DFT results

ordered Zr0.5Ti0.5O2 (space group Pmmm), uniaxial ε_[010] = +2.4%, ε⊥ = 0 by rigid-ion Morse (force field) → strain energy 9.628 meV per atom, applied uniaxial stress (σ > 0 for tension) 10.50 GPa
Nb2Fe3Sn2 (space group R3m) by WC (remark: doubtful: it includes the strain energy of another functional's geometry) → enthalpy of formation -0.10 eV per atom
Bi5PbHg2 (space group Cm), +0.8% (010) biaxial strain by PBEsol → lattice parameter a 9.789 angstrom, length of lattice vector b 8.778 angstrom, unit-cell parameter c 6.962 angstrom, density 11.71 g/cm3, average distance from each atom to its closest neighbor 3.120 angstrom, d_min(Hg–first shell) 3.044 angstrom
In2V3TiB2 (space group P3m1) by r2SCAN+D3(BJ) → DOS within ~0.2 eV of EF 0.448 states/eV per atom
PbRuLa3 (space group Pm-3m), lattice parameters set to La3RuSn values by HSE06 → calculated energy band gap 0.00 eV
HfTe (space group P4/nmm) by rVV10 → calculated energy band gap 0.00 eV
Bi4Mg2CaSrCs4 (space group Fmm2) by LDA → calculated energy band gap 0.46 eV
BaGe3O4 (space group P-62c) by r2SCAN+rVV10 → harmonic mean of the directional hole effective masses 0.809 m0
PdMnFe2 (space group Fm-3m) by SevenNet-l3i5 (machine-learned potential) → enthalpy of formation 0.12 eV per atom
TaZrScO6 (space group P42nm), at a pressure of 15 GPa by HSE06 → calculated smallest valence-to-conduction band gap at the same k-point 4.857 eV
Cu5Al4 (space group I4/mmm) by r2SCAN → cell volume per atom 12.9 A^3/atom
8H-zinc sulfide, +1.2% (11-20) biaxial strain by MACE-MPA-0 (machine-learned potential) → cell volume per atom 20.5 A^3/atom [measured: unstrained ZnS (8-layer polytype, P63mc): volume 19.71 Å³/atom (diffraction)]
ordered ZnS0.25Te0.75 (space group R3m) by HSE06 → calculated smallest valence-to-conduction band gap at the same k-point 1.429 eV
CoTe (cobalt(II) telluride) (space group I-4m2) by HSE12s → calculated energy band gap 0.00 eV
CuLiPb2S2F2 (space group P-4m2), -3.6% (001) biaxial strain by PBEsol → cell volume per atom 16.3 A^3/atom
Li3NbS2Se2 (space group Cmm2), +0.8% biaxial strain in the (100) plane by PBEsol (remark: doubtful) → harmonic mean of the directional hole effective masses 1.775 m0
CuNiLaNaAs2 (space group P-6m2), +1.6% (0001) biaxial strain by LDA → calculated energy band gap 0.00 eV
Rh3V (space group Pm-3m), +1.6% (001) biaxial strain by vdW-DF-C09 → ⟨vF⟩ 4.744 10⁵ m/s, strain energy 9.793 meV per atom, average in-plane stress (σxx + σyy)/2 (tensile > 0) 7.030 GPa
ordered HfS1.2Te0.8 (space group P3m1), +2.25% (0001) biaxial strain by r2SCAN+D3(BJ) → cell volume per atom 26.3 A^3/atom
W2ReS4Se2 (space group Cm), at 4 GPa by rev-vdW-DF2 → DOS within ~0.2 eV of EF 0.415 states/eV per atom
PbHgAg2S2Te2 (space group Aem2) by MS0 → cell volume per atom 29.4 A^3/atom
Pt5Si3 (space group Pbam) by HSE03 → DOS within ~0.4 eV of EF 0.235 states/eV per atom
spinel magnesium ferrite by MGGAC (remark: not the ground state) → maximum local spin moment 4.224 μ_B [measured: ordered moment 2.48 μB (spinel, for Fe, Fe3+ on octahedral B site, 14 mol% Mg on A sites, neutron diffraction)]
GaIn8Si (space group P1) by WC → DOS within ~0.2 eV of EF 0.426 states/eV per atom
HfZnCdSe4 (space group I-4) by TPSS → conduction-band effective mass 0.54 m0
Al2Ga4P3As3 (space group Pm), [100] axis strained uniaxially by +1.2% by PBEsol+D3(BJ) → calculated smallest valence-to-conduction band gap at the same k-point 1.274 eV
Ca4Sn3O10 (space group I4/mmm) by HSE06 → calculated smallest valence-to-conduction band gap at the same k-point 4.347 eV
Be2Ge2P3Sb (space group C2) by WC → calculated energy band gap 0.43 eV
Cu5PO4Te (space group P4/nmm) by r2SCAN → enthalpy of formation -0.91 eV per atom
NaFeF3 (sodium iron trifluoride) (space group Cmcm), [010] axis strained uniaxially by -2% by PBEsol → lattice parameter a 2.963 angstrom, length of lattice vector b 10.25 angstrom, unit-cell parameter c 7.496 angstrom, density 3.963 g/cm3, average distance from each atom to its closest neighbor 2.104 angstrom, d_min(Fe–first shell) 2.025 angstrom [measured: NaFeF3 (Cmcm): a = 3.138, b = 10.209, c = 7.459 Å (300 K, diffraction, on the paper's own axes)]
VTi3N4 (space group Cmmm), -0.75% (001) biaxial strain by r2SCAN → DOS within ~0.2 eV of EF 0.467 states/eV per atom, strain energy 2.212 meV per atom, average in-plane stress (σxx + σyy)/2 (tensile > 0) -4.867 GPa
Ir3AgCu4 (space group Cm) by r2SCAN → density 14.48 g/cm3, average distance from each atom to its closest neighbor 2.601 angstrom, lattice parameter a 18.25 angstrom, length of lattice vector b 2.687 angstrom, unit-cell parameter c 4.525 angstrom, lattice parameter β (conventional cell) 104.1 deg